Q: What does r2SCAN+D3(BJ) give for an atomically thin sheet of GaSF [No. 156] (2-layer slab) (remark: doubtful)?
A: The calculated smallest direct gap is 0.836 eV.

Q: What does r2SCAN give for CsZnCd3PAs2 [No. 69]?
A: The formation energy is -0.34 eV per atom.

Q: What does r2SCAN give for the La6NSe3S2 (010) surface [No. 12] (12.3-Å-thick slab)?
A: The surface energy is 0.93 J/m².

Task: estimate the HSE06 result for the Heusler HfNi2Al (110) surface (6.4-Å-thick slab).
Answer: work function 3.92 eV

Task: estimate the r2SCAN result for the point defect Ga_Si (5-fold site) in ordered CaPd2Sn0.5Si1.5 [No. 115] (site fraction 1/12).
Answer: density of states within about 0.4 eV of the Fermi level 0.444 states/eV per atom

Q: What does PBEsol give for the (100) surface of HfZrAg [P4/nmm] (4.6 Å film)?
A: The work function is 3.61 eV.

Q: What does PET-MAD-S 1.6 (machine-learned potential) give for CaCu3 [No. 166]?
A: The bulk modulus is 65 GPa.

Q: What does HSE06 give for a film, in (110) orientation, of Sc2HfCu (film thickness ~9 Å, plane indexed on the ordered lattice, Mn replacing the outermost Cu atoms)?
A: The net magnetic moment is 0.39 μB per atom.

Q: What does PET-OMat-S (machine-learned potential) give for Ta3Mo2Fe [No. 123]?
A: The volume is 16.1 Å³ per atom.

Task: estimate the PBEsol result for the (100) surface of Cu8In [I4/mmm] (15.5 Å film).
Answer: surface energy 1.70 J/m²

Task: estimate the optB86b-vdW result for Ba3W2O9 [No. 167] (remark: doubtful: it includes the strain energy of another functional's geometry).
Answer: formation energy -2.89 eV per atom

Task: estimate the SevenNet-l3i5 (machine-learned potential) result for HfRhSi [No. 62].
Answer: volume 15.9 Å³ per atom

Task: estimate the PBEsol result for Ba4PdAu [No. 15].
Answer: formation energy -0.41 eV per atom

Task: estimate the rev-vdW-DF2 result for titanium triselenide [No. 11].
Answer: volume 21.2 Å³ per atom

Task: estimate the r2SCAN+rVV10 result for the Hf2CoSn (100) surface [No. 11] (10.9-Å-thick slab).
Answer: density of states within about 0.2 eV of the Fermi level 0.695 states/eV per atom

Task: estimate the r2SCAN result for Ga5N3As2 [No. 5].
Answer: hole mass (harmonic mean over directions) 0.231 m_e

Q: What does MGGAC give for AlB2-type CrB2 [P6/mmm]?
A: The density of states within about 0.4 eV of the Fermi level is 0.324 states/eV per atom, the spin polarisation near the Fermi level is 55.04 % and the largest spin moment on one atom is 2.241 μB.
When CrB2 (P6/mmm) is measured, the ordered moment is 0.5 μB (hexagonal C32 (AlB2-type), single crystal, for Cr, neutron scattering).

Task: estimate the r2SCAN result for ordered Li3Ba2Ta0.5Nb0.5N4 [No. 5] (remark: doubtful).
Answer: mean electron effective mass 1.00 electron masses

Q: What does HSEsol give for the point defect Cu_Ga^{0} in HfCuGaAl [No. 47] (32-atom supercell)?
A: The density of states within about 0.4 eV of the Fermi level is 0.305 states/eV per atom.

Q: What does r2SCAN give for Ag8Zn2Ga [No. 12]?
A: The calculated band gap is 0.00 eV.

Q: What does B3LYP give for the point defect Sb_P in BaAu2P4 [No. 70] (site fraction 1/16)?
A: The calculated widest gap near the Fermi level is 1.192 eV and the calculated gap between filled and empty levels is 1.192 eV.

Q: What does rev-vdW-DF2 give for Zn substituting for Pt in PtPdNi2Ge4 [Pm] (1 in 4)?
A: The density of states within about 0.4 eV of the Fermi level is 0.346 states/eV per atom.

Task: estimate the HSE06 result for the point defect H_i^{0} in TiCoNi2Al4 [No. 123] (32-atom supercell).
Answer: density of states within about 0.4 eV of the Fermi level 0.320 states/eV per atom

Q: What does r2SCAN give for an atomically thin sheet of hafnium triselenide?
A: The ionization potential is 5.59 eV.

Q: What does LDA give for the ordered Mg0.5Cd0.5Se (010) surface [No. 8] (6.4-Å-thick slab) (remark: doubtful: it includes the strain energy of another functional's geometry)?
A: The surface energy is 0.57 J/m².

Q: What does rMS-RPBEl give for the point defect Cd_Cu (site 2 of 4) in Cu3In2GaSe6 [No. 5] (site fraction 1/6) (remark: doubtful: it includes the strain energy of another functional's geometry)?
A: The substitution energy is 0.22 eV.

Task: estimate the PET-OMat-S (machine-learned potential) result for a neutral Co vacancy (site 2 of 3) in Ru3Co3Ge2Si4 [Amm2] (36-atom cell, from the pure elements).
Answer: formation energy 0.79 eV

Q: What does GAM give for Y2Cu3Al2 [No. 12]?
A: The volume is 18.5 Å³ per atom.

Q: What does SOGGA give for the Mn2Ga2Sn (10-10) surface [No. 164] (11.3-Å-thick slab)?
A: The work function is 4.20 eV.

Q: What does PBEsol give for Y4HfRh5 [P4/mmm] (remark: without LO-TO splitting)?
A: The highest zone-center phonon frequency is 205 cm⁻¹.

Task: estimate the vdW-DF3-opt1 result for the (110) surface of Hf5Fe4Zn [P4/mmm] (8.8 Å film).
Answer: work function 4.45 eV

Q: What does r2SCAN give for Sr3Cr2O8 [R-3m]?
A: The lattice constant a is 5.554 Å and the lattice constant c is 20.18 Å.
In the lab, Sr3Cr2O8 (R-3m) shows a = 5.572, c = 20.172 Å (trigonal R-3m, 300 K, powder XRD).